Calculated properties

r2SCAN+SOC gives TiMo₂Si₂C₅ (No. 160) ((0001) plane strained biaxially by +2%) a density of states within about 0.2 eV of the Fermi energy of 0.394 states/eV per atom, an elastic strain energy of 10.88 meV atom⁻¹ and a ⟨σ_∥⟩ (tension positive) of 7.162 GPa.
PBEsol predicts that Ta2CrIr (P4/mmm) (at 4 GPa) has an atomic volume of 14.9 Å³ per atom.
r2SCAN+D3(BJ) predicts that Hf₂TiS₂Se₄ (No. 164) has a formation enthalpy of -1.52 eV/atom.
MACE-MPA-0 (machine-learned potential) predicts that Zn₄Al₃GaAs₄O₄ (No. 1) (remark: without LO-TO splitting) has a maximum zone-center phonon frequency (no LO-TO splitting) of 595 cm-1.
r2SCAN+SOC predicts that PtAl₅ (No. 140) has a density of states within about 0.4 eV of the Fermi energy of 0.226 states/eV per atom.
PBEsol gives Y₃Ni₂Au (No. 123) a formation enthalpy of -0.51 eV/atom.
r2SCAN predicts that Fe₄ZrSi₃ (No. 123) has a density of states within about 0.2 eV of the Fermi energy of 0.291 states/eV per atom.
r2SCAN predicts that Cs₄HFBr₂ (No. 10) has a formation enthalpy of -1.81 eV/atom.
r2SCAN gives Sn₅C (No. 156) a wavenumber of the lowest-lying optical phonon at the Brillouin zone centre (negative if imaginary) of 32.18 cm-1.
r2SCAN+SOC gives AuLiCuPSe₄ (No. 82) (+1% [001] uniaxial strain) an elastic strain energy of 0.208 meV atom⁻¹ and a uniaxial normal stress (compression negative) of 0.303 GPa.
SevenNet-l3i5 (machine-learned potential) predicts that CsVS₂ (No. 15) (-2% [010] uniaxial strain) has a wavenumber of the lowest-lying optical phonon at the Brillouin zone centre (negative if imaginary) of 34.43 cm-1.
MACE-MPA-0 (machine-learned potential) predicts that SrLaCo (No. 63) has a formation enthalpy of -0.01 eV/atom.
HSE06 gives Ge₄RuP₄ (No. 1) (remark: without LO-TO splitting) a maximum zone-center phonon frequency (no LO-TO splitting) of 431 cm-1.
PBEsol predicts that SnGe3Se8 (C2) has a transverse acoustic velocity v_T in polycrystalline form of 1.428 km s⁻¹, a Debye temperature from elastic wave velocities of 155.8 K and a harmonic mean of the directional hole effective masses of 0.387 m_0.
vdW-DF3-opt1 gives TiV3 (P4/mmm) a density of states within about 0.2 eV of the Fermi energy of 1.980 states/eV per atom, an average Fermi velocity of 3.137 10⁵ m/s, a VRH shear modulus G of 26.28 GPa, a Young's modulus E in the Hill approximation of 74.98 GPa, an elastic stiffness coefficient c11 of 205.7 GPa and an elastic stiffness coefficient c12 of 164.3 GPa.
MACE-MPA-0 (machine-learned potential) predicts that HgZn₈ (No. 139) (remark: without LO-TO splitting) has a maximum zone-center phonon frequency (no LO-TO splitting) of 139 cm-1.
PET-OMAD-S (machine-learned potential) predicts that Ge₅SnS₄Se₂ (No. 164) has a wavenumber of the lowest-lying optical phonon at the Brillouin zone centre (negative if imaginary) of -77.47 cm-1.
r2SCAN gives Li₆Au₂IBr₃ (No. 5) (remark: without LO-TO splitting) a maximum zone-center phonon frequency (no LO-TO splitting) of 350 cm-1.
PBEsol predicts that MnHfF₆ (No. 2) (remark: doubtful) has a harmonic mean of the directional hole effective masses of 1.764 m_0.
r2SCAN+rVV10 gives SrSn₂Sb₂ (No. 12) an atomic volume of 32.1 Å³ per atom.
r2SCAN gives tetragonal LaVO4 (I41/amd) (at 3 GPa) an atomic volume of 14.8 Å³ per atom. Measurements on LaVO4 (P21/c) at ambient pressure find a volume of 13.90 Å³/atom (293 K, diffraction).
r2SCAN predicts that CdSnO₃ (No. 11) (-2.25% [010] uniaxial strain) has a lattice constant a of 5.864 angstrom, a cell length b of 3.179 angstrom, a unit-cell edge length c of 8.389 angstrom, a volumetric mass density of 6.257 g/cm3, a ⟨d_NN⟩ of 2.058 angstrom and a distance from oxygen to the closest atom in its first coordination shell of 2.007 angstrom. In the lab, unstrained CdSnO3 (perovskite type, Pnma) shows a density of 7.615 g/cm³ (X-ray cell volume).
r2SCAN predicts that Y₂ScRh₃Ni₃In₃ (No. 44) ((010) plane strained biaxially by +0.5%) has a wavenumber of the lowest-lying optical phonon at the Brillouin zone centre (negative if imaginary) of 55.34 cm-1.
HSE06 predicts that Be₂Zn₂Te₃Se (No. 6) (remark: doubtful: it includes the strain energy of another functional's geometry) has a mixing energy relative to BeZnTe₂ and BeZnSe₂ in the Pmc21 structure of 31.45 meV atom⁻¹.
r2SCAN gives Mg₂SnPbS₂Se₂ (No. 8) (-1% [001] uniaxial strain) a wavenumber of the lowest-lying optical phonon at the Brillouin zone centre (negative if imaginary) of 36.14 cm-1, a ⟨ε_∞⟩ of 9.071 and an orientationally averaged refractive index in the long-wavelength limit of 3.012.
r2SCAN gives CdMgZnSSe₂ (No. 9) (+1.5% [010] uniaxial strain) an atomic volume of 24.8 Å³ per atom.
HISS+SOC predicts that Ca2AuB (R3m) has a density of states within about 0.2 eV of the Fermi energy of 0.470 states/eV per atom and an average Fermi velocity of 5.450 10⁵ m/s.
HSE06 gives MnInAl (No. 131) (remark: not the ground state; doubtful; without LO-TO splitting) a maximum zone-center phonon frequency (no LO-TO splitting) of 279 cm-1.
PBEsol gives Ga₃Al₃P₄As₂ (No. 25) an atomic volume of 21.1 Å³ per atom.
r2SCAN gives SrCO₃ (No. 160) (+2% strain along [11̄00], no Poisson relaxation) (remark: without LO-TO splitting) a maximum zone-center phonon frequency (no LO-TO splitting) of 1435 cm-1. Experiment gives unstrained SrCO3 (Pnma) a highest zone-centre phonon of 1546 cm⁻¹ (298 K, Raman spectroscopy).
r2SCAN gives Mg6AgSn (P4/mmm) (on the lattice of Mg6InSn) a theoretical band gap of 0.00 eV.
r2SCAN predicts that Sc4In2C (I4/mmm) (on the lattice of Sc4In2O) has a ⟨d_NN⟩ of 2.490 angstrom and an average distance from the C site to its 6 nearest neighbors of 2.248 angstrom.